Calculated properties

tetragonal In₄BiTe₂ [No. 141], (101) slab / r2SCAN+rVV10 / surface energy per unit area 0.35 J/m^2
tetragonal BaS₃ [No. 113], element: Ba / r2SCAN / r²SCAN minimum phonon wavenumber (q = 0 optical modes and cell-doubling modes) 38 cm^-1
monoclinic Ag₂CdSiTe₂Se₂ [No. 5] / a fit to the RPA's screening (on r2SCAN's bands) / inverse screening length 1.19 Å⁻¹
tetragonal Ti₄Pt₃ [No. 139] / PBEsol / formation energy per atom -0.75 eV per atom
orthorhombic Al₃BS₆ [No. 31] / r2SCAN / net magnetic moment μ 0.00 μB per atom
tetragonal ZrNb₁₂N [No. 139] / r2SCAN / net magnetic moment μ 0.00 μB per atom
BaSr6PbBe4Ti7O26 [Cm] / r2SCAN / formation energy per atom -3.22 eV per atom
Ru2ZrSi [Fm-3m] / r2SCAN / mass density 9.06 g/cc / signed distance to the hull of all other phases (positive above) -1 meV/atom / cohesive energy 6.53 eV per atom
cubic ordered Ta₀.₇₅Nb₀.₂₅ [No. 223] / r2SCAN / bulk modulus K 194 GPa
rhombohedral ordered MgSe₀.₅S₀.₅ [No. 160] / r2SCAN / mean atomic volume 24.4 Å^3/atom
MgGa2SiP4 [I-42m] / HSE06 / frequency of the highest optical mode at Γ calculated with the HSE06 hybrid functional, neglecting LO–TO splitting 482 cm^-1 / HSE06 integrated intensity of the strongest infrared band 874 km/mol per formula unit / summed intensity of all IR-active modes per unit volume with the HSE06 hybrid functional 19.31 km/mol per Å³ / fraction of the total IR intensity in the strongest line (HSE06) 27 % / frequency ω of the mode with the highest IR intensity at the HSE06 level 482 cm^-1
LaGa3O6 [C2/c] / HSE06 / net magnetic moment μ 0.00 μB per atom
orthorhombic NaBaH₃ [No. 62] / HSE06 / formation energy per atom -0.41 eV per atom
orthorhombic Ir₂Te₅ [No. 58] / r2SCAN+rVV10 / formation energy per atom -0.26 eV per atom
Cu2Ga2Se3S [C2] / r2SCAN's bands fitted to HSE06's (with spin-orbit coupling) / Eg used (HSE06+SOC) 1.52 eV
hexagonal Pb₄Bi₃ [No. 176] / r2SCAN+rVV10 / formation energy per atom 0.06 eV per atom
monazite-type ThSiO₄ / r2SCAN with the gap of HSE06, with independent particles / largest principal static electronic refractive index n(0) 1.86 / oscillator energy in the single-oscillator model of refractive index dispersion 12.3 eV
NpWO6 [R-3] / r2SCAN+U / net magnetic moment μ 0.00 μB per atom
trigonal ordered Ba₀.₅Ca₀.₅Mg₂Bi₂ [No. 164] / r2SCAN / mean atomic volume 32.2 Å^3/atom
alpha-Si3N4 [P31c], temperature: 300 / HSE06 / HSE06 BTE lattice thermal conductivity κL in the best-conducting direction at 300 K 176.27 W/(m·K) / mean phonon thermal conductivity κph at 300 K for isotopically pure material (Boltzmann transport, HSE06) 148.95 W/(m·K) / 4-phonon scattering normalised by total scattering for heat-transporting modes at 300 K (phonon Boltzmann equation, HSE06 hybrid DFT) 1.4 % / phonon mean free path at 50% cumulative lattice thermal conductivity at 300 K (BTE, HSE06) 614.7 nm / κL along a at 300 K (HSE06, BTE) 129.93 W/(m·K) / lattice thermal conductivity κb at 300 K from HSE06 BTE calculations 129.93 W/(m·K); vs observed: thermal conductivity 59 W/(m K) (300 K)
Ti2O3 [Immm] / r2SCAN / bulk modulus K 181 GPa; vs observed: Ti2O3 (R-3c): bulk modulus 207.6 GPa (adiabatic)
fluorite CeO₂, temperature: 300 / HSE06 / lattice part of the thermal conductivity parallel to c at 300 K (Boltzmann transport theory, HSE06 hybrid DFT) 13.37 W/(m·K); vs observed: thermal conductivity 12.1 W/(m K) (typical insulator ceramic)
monoclinic LiSrAlSb₂ [No. 10], (111̄) slab / r2SCAN / IP 3.97 eV
CsK2Sb [Fm-3m], (111) surface / r2SCAN+rVV10 / surface energy per unit area 0.30 J/m^2
Ag2InAlSe4 [I-4] / DD-RSH-CAM with spin-orbit coupling / calculated band gap 2.02 eV
monoclinic CdMn₅Al₄As₄Se₆ [No. 6] / r2SCAN / mean atomic volume 24.4 Å^3/atom
rhombohedral Sb₂OTe₂ [No. 166] / r2SCAN+D4 / formation energy per atom -0.28 eV per atom
rhombohedral TlScSe₂ [No. 166], (0001) slab / r2SCAN+rVV10 / IP 3.97 eV
orthorhombic LaNi₂CuZn₂ [No. 65] / PBEsol / formation energy per atom -0.31 eV per atom
rock salt ScN [No. 225] / r2SCAN / BTE-calculated LTC along the a axis at 300 K using r2SCAN 39.35 W/(m·K) / phonon thermal conductivity along b at 300 K from r²SCAN Boltzmann transport calculations 39.35 W/(m·K) / κL,c(300 K) from DFT (r2SCAN) + phonon BTE 39.35 W/(m·K) / MFP below which phonons contribute 50% of κ_lat at 300 K (r²SCAN, BTE) 46.0 nm / mean κ_lat at 300 K with no phonon–isotope scattering (r2SCAN phonon BTE) 39.36 W/(m·K) / four-phonon scattering rate of heat-carrying phonons normalized to their total rate at 300 K (Boltzmann equation, r2SCAN functional) 5.3 %; vs observed: thermal conductivity 27.9 W/(m K) (cubic)
BeInGaSnAs4 [I-4] / r2SCAN / mass density 5.33 g/cc / signed distance to the hull of all other phases (positive above) 11 meV/atom / cohesive energy 3.28 eV per atom
orthorhombic ScCoB₂ [No. 63] / PBEsol / electron-phonon resistivity at 300 K 17.1 μΩ·cm